Computed values

## K2MoO4 (potassium orthomolybdate) (space group Fd-3m, no. 227)
r²SCAN results
heat of formation: -2.2 eV/atom
measured: K2MoO4 (C2/m): formation enthalpy = -1497.9 kJ/mol, or -2.2178 eV/atom

## Gd8V7O24 (space group P-1, no. 2)
r²SCAN results
heat of formation: -3.3 eV/atom

## Al5Ge (space group Cmmm, no. 65)
r²SCAN results
heat of formation: 0.1 eV/atom

## HgBeSe2 (space group I-42d, no. 122)
r²SCAN results
heat of formation: -0.6 eV/atom

## MgPt8 (space group I4/mmm, no. 139)
r²SCAN results
heat of formation: -0.3 eV/atom

## SnV2Br6 (space group P2/m, no. 10)
r2SCAN+rVV10 results
heat of formation: -1.0 eV/atom

## CsScTa2S6 (space group P63/mcm)
r²SCAN results
heat of formation: -1.5 eV/atom

## MnAl2B (space group Cmcm, no. 63)
r²SCAN results
heat of formation: -0.2 eV/atom

## CsPaAs2 (space group R-3m)
r2SCAN+rVV10 results
heat of formation: -1.0 eV/atom

## Li3Hf9N11 (space group P63mc, no. 186)
r²SCAN results
heat of formation: -1.7 eV/atom

## BiCu2SbS4 (space group Pmn21, no. 31)
r2SCAN+rVV10 results
heat of formation: -0.3 eV/atom

## SrGe3SiO9 (space group P321, no. 150)
HSE06 results
heat of formation: -2.2 eV/atom

## NiGaGe (space group Cmce, no. 64)
r²SCAN results
heat of formation: -0.2 eV/atom

## CaBiReO6 (space group P-421m, no. 113)
r²SCAN results
heat of formation: -2.0 eV/atom

## BSe (boron monoselenide) (space group R-3m, no. 166)
HSE06 results
heat of formation: -0.2 eV/atom

## Cu4Te2SCl (space group I-42m, no. 121)
r²SCAN results
heat of formation: -0.3 eV/atom

## LiCuP2N4 (space group Pc)
r²SCAN results
heat of formation: -0.6 eV/atom

## Cd2TeSe (space group P-4m2)
r2SCAN+rVV10 results
heat of formation: -0.6 eV/atom

## CuP2O6 (cupric metaphosphate) (space group C2/c, no. 15)
r2SCAN+U+rVV10 results
heat of formation: -2.0 eV/atom

## Ti3VC3N (space group I4132)
r²SCAN results
heat of formation: -1.1 eV/atom

## CaAu2Zr3O8 (space group P-3m1, no. 164)
r²SCAN results
heat of formation: -2.8 eV/atom

## KMoO3 (space group Pm-3m, no. 221)
r2SCAN+rVV10 results
heat of formation: -2.3 eV/atom

## RhO2 (rhodium(IV) oxide) (space group Pnma, no. 62)
r2SCAN+rVV10 results
heat of formation: -0.9 eV/atom
measured: RhO2 (P42/mnm): formation enthalpy = -244.9 kJ/mol (powder, 298.15 K, solid-state EMF cell)

## Ca2MgSc2HfO8 (space group P21/c, no. 14)
r²SCAN results
heat of formation: -3.5 eV/atom